monoclinic GaCuAgF₆ in C2/c
functional: HSE06
computed band gap: 3.34 eV

monoclinic GaPO₄ in P2₁
functional: HSE06
computed band gap: 6.66 eV
experiment: GaPO4 (P3121): band gap 7.1 eV

SrZn2Ga in Amm2
functional: r2SCAN
computed band gap: 0.00 eV

Tl3Mg2CoF9 in P-3m1
functional: HSE06
computed band gap: 5.01 eV

orthorhombic RuMgGe in Pnma
functional: HSE06
computed band gap: 0.00 eV

monoclinic Ba₂BSe₄ in P2₁/m
functional: HSE06
computed band gap: 0.00 eV

orthorhombic Ir₅V in Cmmm
functional: HSE06
computed band gap: 0.00 eV

rhombohedral ZrSc₃Ag₃Se₈ in R3̄m
functional: HSE06
computed band gap: 1.58 eV